Calculations on trigonal F2Fr3H (space group P-3m1) with HSE06 yield a computed bandgap energy of 3.51 eV.
With r2SCAN, we obtain for tetragonal Pd6SbZr (space group P4/mmm) a computed bandgap energy of 0.00 eV.
Calculations on a (1 1 0)-oriented surface of tetragonal Al4MnPd3 (space group P4/mmm) (slab thickness = 8.4 Å) with HSE12 yield a computed bandgap energy of 0.00 eV.
With HISS, we obtain for ecandrewsite (zinc metatitanate) a computed bandgap energy of 5.63 eV. As measured, ZnTiO3 (R-3) has a band gap of 3.06 eV.
Calculations on tetragonal Al4Mn2Sc (space group I4/mmm) with MS1 yield a computed bandgap energy of 0.00 eV.
Calculations on orthorhombic HRhS2 (space group Pmn21) with HSE06+D3 yield a computed bandgap energy of 1.45 eV.
Calculations on a (0 1 0)-oriented surface of orthorhombic GePd5PtSi2 (space group Amm2) (slab thickness = 16.7 Å) with HSE06 yield a computed bandgap energy of 0.00 eV.
With HSE12, we obtain for lizardite-1T (H4Mg3O9Si2) a computed bandgap energy of 6.85 eV.
With r2SCAN+D3(BJ)-ATM, we obtain for a (1 1 0)-oriented surface of tetragonal RuZnZr2 (space group P4/mmm) (slab thickness = 4.6 Å) a computed bandgap energy of 0.00 eV.
Calculations on a slab model of the (110) surface of F4O2Rb2Te (t_film ≈ 10 Å, surface ∥ parent {10-10}_hex, K replacing the outermost Rb) with PBEsol yield a computed bandgap energy of 3.15 eV.
Calculations on a (1 0 0)-oriented surface of tetragonal CoIr2Ni (space group I-4m2) (slab thickness = 3.6 Å) with HSEsol yield a computed bandgap energy of 0.00 eV.
With r2SCAN, we obtain for a (0 0 1)-oriented surface of monoclinic HfMo8Nb2 (space group C2/m) (slab thickness = 13.7 Å) a computed bandgap energy of 0.00 eV.
With r2SCAN+D3(BJ)-ATM+SOC, we obtain for monoclinic Br2ISc (space group C2/m) a computed bandgap energy of 2.64 eV.
Calculations on a (1 1 0)-oriented surface of cubic barium hexafluorosilicate (space group Fm-3m) (slab thickness = 12.1 Å) with HISS+SOC yield a computed bandgap energy of 8.04 eV.
Calculations on a (0 1 0)-oriented surface of orthorhombic GeNb5 (space group Cmmm) (slab thickness = 20.3 Å) with vdW-DF3-opt1 yield a computed bandgap energy of 0.00 eV.
Calculations on a (1 0 1)-oriented surface of tetragonal AlB2Fe2 (space group P4/mbm) (slab thickness = 8.8 Å) with HISS yield a computed bandgap energy of 0.00 eV. Experimentally, bulk AlB2Fe2 (Cmmm) has a band gap of 0 eV (metallic, no gap).
With HSE06, we obtain for a (11-20)-oriented surface of trigonal Ga2Ir2LaSr (space group P-3m1) (slab thickness = 4.3 Å) a computed bandgap energy of 0.00 eV.
With r2SCAN, we obtain for triclinic Ba2BrCIN2 (space group P1) a computed bandgap energy of 4.31 eV.
With PBEsol, we obtain for rhombohedral Ca6MoO12W (space group R-3) a computed bandgap energy of 2.81 eV.
With r2SCAN, we obtain for monoclinic AsBaCuOSr (space group Pm) a computed bandgap energy of 0.73 eV.
With HSE06, we obtain for the (101) surface of Ta4FeZn (space group P4/mcc) (3.9 Å film) a computed bandgap energy of 0.00 eV.
With PBEsol, we obtain for a (1 0 0)-oriented surface of tetragonal Ag2In2Sn (space group P4/mbm) (slab thickness = 8.2 Å) a computed bandgap energy of 0.00 eV.
With HSE12, we obtain for orthorhombic CaGa2Sr (space group Amm2) a computed bandgap energy of 0.00 eV.
Calculations on orthorhombic Al5Ru6Ti (space group Cmmm) with HISS yield a computed bandgap energy of 0.00 eV.
Calculations on MgZrSb (space group I4/mmm) with LDA (VWN) yield a computed bandgap energy of 0.00 eV.
Calculations on a (0 0 1)-oriented surface of orthorhombic MoTa5W6 (space group Immm) (slab thickness = 6.8 Å) with HSE06 yield a computed bandgap energy of 0.00 eV.
Calculations on VRuTe3 (space group R-3) with HISS yield a computed bandgap energy of 0.00 eV.
Calculations on a (1 0 0)-oriented surface of tetragonal CoGe2RuY (space group I-4m2) (slab thickness = 6.1 Å) with PBEsol+DMFT yield a computed bandgap energy of 0.00 eV.
With PBEsol+DMFT, we obtain for monoclinic MoS8Ti2Zr (space group C2/m) a computed bandgap energy of 0.00 eV.
With HISS, we obtain for trigonal As2HfNi2 (space group P-3m1) a computed bandgap energy of 0.00 eV.
Calculations on a (1 1 0)-oriented surface of carbon nitride imide (HC2N3) (slab thickness = 11.6 Å) with PBEsol yield a computed bandgap energy of 3.00 eV.
With HSE06, we obtain for a (0 1 0)-oriented surface of monoclinic Ag3Ni2O6Pt (space group C2/m) (slab thickness = 13.5 Å) a computed bandgap energy of 0.00 eV.